Simulation summary

DFT-PBE run on wurtzite GaN (P63mc), Cd substituting for Ga, 1 in 18 (remark: doubtful: it includes the strain energy of another functional's geometry) finished: energy of substitution = 3.73 eV
DFT-r2SCAN run on BaSrRu2O6 (Imm2), neutral O vacancy (site 1 of 3), 30-atom cell finished: density of states within about 0.4 eV of the Fermi energy = 0.302 states/eV per atom, spin polarization ratio near the Fermi energy = -64.79 %, net μ_spin per cell = 12.01 μB, largest local spin magnetic moment μ_spin = 1.532 μB
AM05 run on K (Im-3m), (001)-oriented surface, 10.4 Å thick film finished: surface formation energy = 0.12 J m-2 [experiment: K (bcc, Im-3m): mean surface energy = 0.149 J/m²]
DFT-r2SCAN run on MoAl5 (C2/c), Pb substituting for Al (next to 10 Al and 2 Mo), 1 in 30 finished: energy of substitution = 2.65 eV
DFT-r2SCAN run on In3GaTe4 (P-1) (remark: doubtful: it includes the strain energy of another functional's geometry) finished: formation energy = -0.34 eV per atom
PBE0 run on ordered MgSn0.5Si0.5N2 (I-4) finished: calculated largest eigenvalue gap in the neighborhood of the Fermi level = 4.157 eV, calculated energy gap between occupied and unoccupied states = 4.157 eV
DFT-r2SCAN run on WHfMo2S5Se3 (Pm) finished: density of states within about 0.4 eV of the Fermi energy = 0.234 states/eV per atom
DFT (LDA) run on MgIn5, (10-10) slab, thickness ≈ 10 Å, indexed as {11-20} in the underlying hexagonal cell finished: density of states within about 0.2 eV of the Fermi energy = 0.501 states/eV per atom
rigid-ion Morse (force field) run on ordered Zr0.25Ti0.75O2 (C222) finished: volume = 12.1 Å³/atom
AM05 run on Cu4Zn (I4/m), gold substituting for zinc, doped with 25% gold finished: density of states within about 0.4 eV of the Fermi energy = 0.296 states/eV per atom
HSE06@PBE run on wurtzite MgTe (P63mc), (10-10) surface, 8.0 Å film finished: calculated E_gap = 3.24 eV [experiment: bulk MgTe (β, wurtzite, P63mc): band gap = 3.49 eV (direct)]
rev-vdW-DF2 run on MnNiAl2 (P4/mmm), (110)-oriented surface, 5.9 Å thick film (remark: doubtful: it includes the strain energy of another functional's geometry) finished: surface formation energy = 2.02 J m-2
DFT-PBE run on TiGeO4 (Cmmm), (010) surface, 13.0 Å film finished: average nearest-neighbor distance = 1.880 Å, film thickness (nucleus to nucleus) = 12.50 Å, minimum atomic pair distance r_min = 1.814 Å
PET-OMAD-S (machine-learned potential) run on zinc-blende HgSe (F-43m) finished: arithmetic mean of the Voigt and Reuss shear moduli = 14.04 GPa, Young's modulus (Voigt–Reuss–Hill average) = 38.47 GPa, C11 = 58.87 GPa, C12 = 44.70 GPa, C44 = 22.13 GPa, Poisson's ratio from the Hill-averaged bulk and shear moduli = 0.370 [experiment: shear modulus = 14.8 GPa (isotropic average of measured elastic constants), C11 = 59.5 GPa (single crystal, 298 K), C12 = 44 GPa (cubic), C44 = 22 GPa (at 300 K, by pulse-echo sound-velocity measurements), Poisson's ratio = 0.361 (isotropic average of measured elastic constants)]
DFT-PBEsol run on NbO2 (I4_1/a), antimony substituting for niobium, substituted fraction x = 1/8 (remark: doubtful) finished: energy of substitution = 4.41 eV
DFT-r2SCAN run on NaLiNb2O6 (C2/c) (remark: doubtful: the cell and its end members may not have kept one structure) finished: energy of mixing ΔE_mix (reference states: LiNbO3 and NaNbO3, both in space group C2/c) = -10.70 meV per atom
DFT (LDA) run on In2GaPAs2 (Cm), neutral indium-site vacancy (next to 3 As and 1 P), supercell of 36 atoms finished: calculated energy gap between occupied and unoccupied states = 0.000 eV
DFT (LDA) run on SnGeSb4Te8 (P2/m), sheet, 2 layers finished: ionization energy = 4.68 eV
DFT (LDA) run on ordered Ta0.75Nb0.25C (P-6m2), neutral tantalum-site vacancy (site 2 of 2), supercell of 32 atoms (remark: doubtful) finished: density of states within about 0.4 eV of the Fermi energy = 0.310 states/eV per atom
DFT-PBEsol run on CdInAlO4 (R3m), (11-20)-oriented surface, 5.0 Å thick film finished: calculated minimum direct band gap = 1.065 eV
PET-MAD-S 1.6 (machine-learned potential) run on ordered Hf0.75Ti0.25C (P4/mmm), (110)-oriented surface, 4.5 Å thick film finished: surface formation energy = 1.89 J m-2
AM05 run on L10 NiPt (P4/mmm) finished: density of states within about 0.4 eV of the Fermi energy = 1.544 states/eV per atom, spin polarization ratio near the Fermi energy = -42.13 %, largest local spin magnetic moment μ_spin = 0.726 μB [experiment: Ni0.5Pt0.5 (alloy, Fm-3m): ordered moment = 0.28 μB (for Ni, magnetic diffuse neutron scattering)]
MACE-MPA-0 (machine-learned potential) run on ferroselite (FeSe2) finished: volume = 16.3 Å³/atom [experiment: volume = 16.61 Å³/atom (diffraction)]
PET-MAD-S 1.6 (machine-learned potential) run on Sc2PBr2Cl (Pmmm) finished: volume = 24.8 Å³/atom